CHGNet 0.3.0 (machine-learned potential) run on rhombohedral La2NiHgO6 in R-3, #148 finished: average volume per atom = 13.2 Å³/atom
rVV10 run on orthorhombic C2H3P in Cmc21, #36, constrained to the C2H3As lattice finished: hole effective mass (harmonic mean over directions) = 2.303 m₀
LDA run on rhombohedral Ag2Cr3NbS8 in R-3m, #166, ↑↑↓ finished: calculated band gap Eg = 0.00 eV
r²SCAN+D3(BJ) run on theta-Al2Cu in I4/mcm, #140, +1.2% (100) biaxial strain finished: electronic DOS in a window of about ±0.2 eV centered on the Fermi energy = 0.318 states/eV per atom, E_strain = 2.593 meV atom⁻¹, mean in-plane stress σ∥ (positive = tensile) = 2.441 GPa
PBEsol+SOC run on tetragonal CdZr2Mo in P4/mmm, #123 finished: calculated band gap Eg = 0.00 eV
r2SCAN run on trigonal YLuTi2O6 in P-3m1, #164 finished: electronic DOS in a window of about ±0.2 eV centered on the Fermi energy = 0.466 states/eV per atom, near-EF spin polarization = 56.32 %, largest atomic spin magnetic moment = 0.195 Bohr magnetons
r2SCAN run on cubic Cs2PoI6 in Fm-3m, #225, +3% (110) biaxial strain finished: average volume per atom = 50.2 Å³/atom [observed: unstrained Cs2PoI6 (Fm-3m): volume 45.52 Å³/atom (diffraction)]
r²SCAN+rVV10 run on HfIrCu in Cmcm finished: average volume per atom = 15.9 Å³/atom
r2SCAN run on nickeline (nickel arsenide) in P63/mmc, #194, +3% (10-10) biaxial strain finished: length of lattice vector c = 5.159 Å, density ρ = 7.655 g/cm3, average nearest-neighbor distance = 2.432 Å, shortest As–neighbor distance in the first coordination shell = 2.432 Å, largest As–ligand distance in the first coordination shell = 2.457 Å, εzz (z normal to the (10-10) plane) = -2.897 % [observed: unstrained NiAs (NiAs type, P63/mmc): a = 3.619, c = 5.049 Å; unstrained NiAs (P63/mmc): density 7.78 g/cm³]
r2SCAN run on B11 TiAu in P4/nmm, #129, +2% (001) biaxial strain finished: average volume per atom = 17.2 Å³/atom [observed: unstrained TiAu (Pm-3m): volume 17.23 Å³/atom (diffraction)]
SevenNet-0+D3(BJ) (machine-learned potential) run on NaLaZr2O6 in R3, on the lattice of NaLaTi2O6 finished: elastic stiffness coefficient c11 = 289.5 GPa, elastic stiffness coefficient c12 = 219.3 GPa, elastic stiffness coefficient c13 = 162.2 GPa, elastic stiffness coefficient c33 = 214.3 GPa, elastic stiffness coefficient c44 = -14.91 GPa
optB88-vdW run on tetragonal LuNb2Al4 in I4/mmm, #139 finished: electronic DOS in a window of about ±0.2 eV centered on the Fermi energy = 0.492 states/eV per atom
HSE06 run on tetragonal La2MoO6 in I-42m, #121, external pressure of 3 GPa finished: calculated minimum direct band gap = 5.060 eV, median energy of optical transitions = 9.507 eV [observed: La2MoO6 (I-42m) at ambient pressure: band gap 3.65 eV (powder, absorption edge from reflection spectrum)]
LDA run on SnAt2 in R-3m finished: calculated band gap Eg = 0.85 eV
HSE06+D3 run on trigonal Ga7AlSe5S3 in P3m1, #156, +1.5% (0001) biaxial strain finished: εzz (z normal to the (0001) plane) = -1.074 %
WC run on tetragonal Y5SbBi4 in I4/m, #87 finished: electronic DOS in a window of about ±0.2 eV centered on the Fermi energy = 0.156 states/eV per atom
PBEsol+DMFT run on tetragonal Mg2Sc2Co in I4/mmm, #139, external pressure of 4 GPa finished: calculated band gap Eg = 0.00 eV
r2SCAN run on cubic Li2ZnSn in F-43m, #216 finished: average volume per atom = 16.9 Å³/atom [observed: Li2ZnSn (Fm-3m): volume 18.38 Å³/atom (diffraction)]
PET-OMat-S (machine-learned potential) run on trigonal Ta2MoS2Se4 in P3m1, #156 (remark: doubtful: it includes the strain energy of another functional's geometry) finished: formation energy = -0.78 eV atom⁻¹
r2SCAN run on tetragonal CdHfN2 in I41/amd, #141 finished: calculated band gap Eg = 1.02 eV
LDA+SOC run on cubic lutetium dodecaboride in Fm-3m, #225 finished: electronic DOS in a window of about ±0.4 eV centered on the Fermi energy = 0.074 states/eV per atom
PBEsol run on wolframite-type zinc tungstate, +2% biaxial (010) strain at constant perpendicular cell length (remark: doubtful) finished: hole effective mass (harmonic mean over directions) = 1.607 m₀
LDA run on tetragonal Pt6PbAl in P4/mmm, #123 finished: calculated band gap Eg = 0.00 eV
PET-OMat-S (machine-learned potential) run on tetragonal Nb4O5 in P42/nmc, #137, -2.4% biaxial (110) strain at constant perpendicular cell length finished: E_strain = 23.88 meV atom⁻¹, mean in-plane stress σ∥ (positive = tensile) = -13.45 GPa